Q: What does vdW-DF-C09 give for the cadmium silicide Cd₂Si in Fm3̄m?
A: The cell volume per atom is 22 Å³ per atom.

Q: What does HSE06 hybrid DFT give for AsISr₂ in R3̄m (uniaxial strain ∥ [11̄00]: -1.5%)?
A: The cell volume per atom is 36 Å³ per atom.

Q: What does DFT (PBEsol) give for Sr2LaNbO6 in I4/m?
A: The cell volume per atom is 15 Å³ per atom.

Q: What does r2SCAN meta-GGA give for the barium tungsten fluoride BaWF₆ in R3̄m (remark: doubtful: a missing or small moment may come from starting with too little spin, or none)?
A: The cell volume per atom is 15 Å³ per atom.

Q: What does AM05 give for Ti₃Cu₂ intermetallic in I4/mmm (pressurized to 4 GPa)?
A: The cell volume per atom is 14 Å³ per atom.

Q: What does rVV10 give for the nickel rhenium oxide NiRe₂O₈ in P3̄m1?
A: The cell volume per atom is 16 Å³ per atom.

Q: What does DFT-LDA give for the scandium selenide ScSe₂ in P1̄?
A: The cell volume per atom is 23 Å³ per atom.

Task: estimate the PET-MAD-S 1.6 (machine-learned potential) result for ordered PbSe₀.₂₅S₀.₅Te₀.₂₅ in Pmmm.
Answer: cell volume per atom 30 Å³ per atom

Q: What does DFT (PBEsol) give for Zr2PdAl3 in R-3m (+1.5% uniaxial strain along [1-100])?
A: The cell volume per atom is 17 Å³ per atom.

Task: estimate the r2SCAN meta-GGA result for the bismuth oxide Bi₄O₇ in P1̄ (biaxially strained by +1% in the (001) plane).
Answer: cell volume per atom 16 Å³ per atom
In the lab, unstrained Bi4O7 (P-1) shows a volume of 15.47 Å³/atom (diffraction).

Task: estimate the SevenNet-0 (machine-learned potential) result for Ba3Lu4O9 in R32 (-2% biaxial strain in the (0001) plane).
Answer: cell volume per atom 16 Å³ per atom
As measured, unstrained Ba3Lu4O9 (R3) has a volume of 16.24 Å³/atom (diffraction).

Q: What does PET-OMAD-S+D3(BJ) (machine-learned potential) give for the indium gallium aluminum phosphide InGa₃Al₂P₆ in C222?
A: The cell volume per atom is 20 Å³ per atom.

Task: estimate the vdW-DF-cx+U result for BaSrWMoO8 in I-4.
Answer: cell volume per atom 16 Å³ per atom

Q: What does r2SCAN meta-GGA give for CuBO2 in C2/m?
A: The cell volume per atom is 11 Å³ per atom.

Task: estimate the OFR2 result for Ca₂AuIn intermetallic in P4/mmm.
Answer: cell volume per atom 25 Å³ per atom

Q: What does r2SCAN meta-GGA give for the indium aluminum phosphide In₂AlP₃ in P3̄m1 (biaxially strained by -3% in the (0001) plane)?
A: The cell volume per atom is 19 Å³ per atom.

Task: estimate the PET-MAD-S 1.6 (machine-learned potential) result for beta-SiZr.
Answer: cell volume per atom 18 Å³ per atom
In experiments on SiZr (Cmcm), the volume is 17.49 Å³/atom (diffraction).

Q: What does DFT (PBEsol) give for Ta₂Pt₂In intermetallic in I4/mmm?
A: The cell volume per atom is 18 Å³ per atom.

Task: estimate the DFT (PBEsol) result for Ag₃SSe₃Ta in R3m (biaxially strained by -2.25% in the (0001) plane).
Answer: cell volume per atom 27 Å³ per atom

Q: What does LAK give for Nb₂RuMo₂ intermetallic in I4/mmm?
A: The cell volume per atom is 17 Å³ per atom.

Q: What does DFT (PBEsol) give for the yttrium aluminum fluoride YAlF₆ in Fm3̄m?
A: The cell volume per atom is 16 Å³ per atom.

Q: What does SevenNet-0 (machine-learned potential) give for Pd4AuSn in C2/m (-0.75% uniaxial strain along [001])?
A: The cell volume per atom is 17 Å³ per atom.

Q: What does HSE06 hybrid DFT give for BaMgZnAl intermetallic in F4̄3m (pressurized to 1.5 GPa)?
A: The cell volume per atom is 25 Å³ per atom.

Q: What does PET-OMat-S (machine-learned potential) give for SrPt2In2 in I4/mmm?
A: The cell volume per atom is 24 Å³ per atom.

Task: estimate the EAM (force field) result for Pt₂CuAl intermetallic in Fm3̄m.
Answer: cell volume per atom 14 Å³ per atom

Task: estimate the optB88-vdW result for the yttrium scandium silicide Y₂ScSi₆ in P6/mmm.
Answer: cell volume per atom 19 Å³ per atom

Task: estimate the r2SCAN+D3(BJ) result for AgF₁₂Sb₂ in P1̄.
Answer: cell volume per atom 14 Å³ per atom
In experiments on AgF12Sb2 (P-1), the volume is 14.65 Å³/atom (diffraction).

Q: What does HSE06 hybrid DFT give for BaGeAs2O8 in C2/m (+0.5% biaxial strain in the (001) plane)?
A: The cell volume per atom is 14 Å³ per atom.

Q: What does HISS+SOC give for the beryllium cadmium selenide BeCdSe₂ in Pmn2₁?
A: The cell volume per atom is 22 Å³ per atom.

Q: What does DFT (PBEsol) give for TaRu5Si4 in P4/mmm (+1.5% biaxial strain in the (110) plane)?
A: The cell volume per atom is 13 Å³ per atom.

Task: estimate the BEEF-vdW result for ZrSnS3Se in P3m1.
Answer: cell volume per atom 26 Å³ per atom

Q: What does DFT-LDA give for the indium gallium aluminum nitride InGa₃Al₂N₆ in Pmm2?
A: The cell volume per atom is 11 Å³ per atom.